| compound | symmetry | system | functional | remark | computed band gap E$_g$ [eV] | expt. |
|---|---|---|---|---|---|---|
| LaPdMnGe2 | I-4m2 | at 20 GPa | HSE | - | 0.0 | - |
| Ca6HfO8 | Fm-3m | - | LDA | - | 4.0 | - |
| CaCdAsCl | R-3m | - | B3LYP | - | 2.2 | - |
| Be3 Cd1 Se2 Te2 | #42 | - | HSE | - | 2.3 | - |
| Ga1 Hg1 I4 | #2 | - | HSE06+D3(BJ) | - | 2.8 | - |
| A15 Nb$_3$Au | - | (111)-plane biaxial strain: +3% | HSE | - | 0.0 | unstrained Nb3Au (A15, Pm-3n): band gap 0 eV (a metal, no gap) |
| Al2SiS | I-42d | -1% uniaxial strain along [100] | GGA-PBEsol | - | 1.0 | - |
| Mo5 Ta2 Ti1 | #139 | - | HSE | - | 0.0 | - |
| orthorhombic CuGeO$_3$ | - | (001)-plane biaxial strain: -0.5% | optB86b-vdW+U | not the ground state | 2.1 | unstrained CuGeO3 (Pmma): optical gap 3.5 eV (roughly, at an unstated temperature, from the absorption edge) |
| Ag2MgSnS3Se | Cm | - | GW (G0W0@HSE06) | - | 1.8 | - |
| Cl1 Sb1 Te1 | #12 | in the SbSeCl lattice | HSE06+D3(BJ) | doubtful: the gap is so narrow that the bands may be crossed or inverted | 0.1 | - |
| Hf2 O8 Sn1 V1 | #35 | - | HSE | - | 2.8 | - |
| Ag2 Bi1 Cl6 Tl1 | #146 | (0001)-plane biaxial strain: +2% | WC | - | 2.5 | - |
| Al5 Mo1 | #189 | - | HSE | - | 0.0 | - |
| Au1 Ge1 Sc1 | #216 | - | M06 | - | 1.1 | - |
| Cs1 I4 K1 Pd1 | #47 | - | TM | - | 1.1 | - |
| Al3 As8 B2 Ga3 | #160 | in the Ga$_3$Al$_3$B$_2$P$_8$ lattice | HSE | - | 1.0 | - |
| Al2 Bi1 In3 P4 | #160 | - | HSE | - | 0.3 | - |
| As1 O5 V1 | #129 | - | HSE06+D3 | - | 3.4 | - |
| Nb2PdSi2 | Immm | - | HSE | - | 0.0 | - |
| Al1 B1 N2 | #6 | - | HSEsol | - | 2.5 | - |
| Cd1 F6 Na1 Rb1 | #149 | - | r²SCAN | doubtful: a missing or small moment may come from starting with too little spin, or none | 0.0 | - |
| Mn3 Nb2 Ru3 Ta1 Ti3 | #35 | - | HSE | - | 0.0 | - |
| Ga4 P3 Sb1 | #215 | - | TASK | - | 1.3 | - |
| Ni3Sn | P63/mmc | - | HSE | - | 0.0 | band gap 0 eV (a metal, no gap) |
| As1 Ga5 P1 Sb3 | #160 | (10-10)-plane biaxial strain: +0.8% | optB86b-vdW | - | 0.0 | - |
| Ni1 Ta2 W1 | #123 | - | PBEsol+DMFT | - | 0.0 | - |
| S | #20 | (001)-plane biaxial strain: +1.5% | r2SCAN+D3(BJ) | - | 2.0 | unstrained S (Fddd): band gap 2.65 eV (direct) |
| As2 Ba3 N8 O6 P4 | #2 | [001] axis strained by +2.4%, remaining dimensions unchanged | r2SCANh | - | 5.1 | - |
| half-Heusler ScPtBi | - | - | BEEF-vdW | - | 0.0 | - |
| Al2 As3 Ga1 In1 Sb1 | #8 | - | HSE | - | 1.0 | - |
| Rh1 Sr2 Zn1 | #38 | - | LDA | - | 0.0 | - |